At the r²SCAN level, a neutral O vacancy in Sr3LaNb3O12 [R3] shows a change in net spin moment caused by a single vacancy of 0.00 μB.
According to r²SCAN, the (011) facet of BaGa$_2$O$_4$ [Pmmn, no. 59] has a γ$_{surf}$ of 0.82 J/m^2.
According to r²SCAN+U, F$_2$NiO$_6$S$_2$ [P$\bar{3}$, no. 147] has a theoretical density of 2.91 g cm⁻³ and a signed distance to the hull of all other phases (positive above) of -50 meV atom⁻¹.
At the HSE level, O$_8$Sn$_3$Ti [Immm, no. 71] shows a net magnetic moment μ of 0.00 μ_B/atom.
At the r²SCAN level, the (11$\bar{2}$3) facet of Al$_3$Ca$_2$Si [R$\bar{3}$m, no. 166] shows a γ$_{surf}$ of 0.99 J/m^2.
In experiments on SbSiTe3 (R-3), the band gap is 0.6 eV (powder, optical absorption edge). At the HSE06 with spin-orbit coupling level, SbSiTe3 [R-3] shows a calculated band gap E$_g$ of 0.67 eV.
As measured, LiCoPO4 (olivine, orthorhombic, Pnma) has a saturation moment per atom of 0.5143 μB (along b, pulsed-field magnetization). According to r²SCAN+U, LiCoPO4 [Cc] has a net magnetic moment μ of 0.00 μ_B/atom.
According to r²SCAN, CrNi14Ge [P4/mmm] has a formation energy from the elements of -0.03 eV atom⁻¹.
At the r²SCAN+rVV10 level, D03 Ta$_3$W shows a formation energy from the elements of -0.04 eV atom⁻¹.
According to HSE, BaRhF5 [C2/c] has a calculated band gap E$_g$ of 2.87 eV.
According to r²SCAN, F$_{48}$MnRu$_8$Sr$_7$ [P1, no. 1] (remark: the magnetic order is undecided) has a maximum on-site magnetic moment of 4.21 μB, a J$_s$ of 0.15 T and a lowest energy among non-FM spin configurations, referenced to FM of -1 meV per magnetic atom.
At the r²SCAN+rVV10 level, AlNb$_2$ [P4$_2$/mnm, no. 136] shows a formation energy from the elements of -0.34 eV atom⁻¹.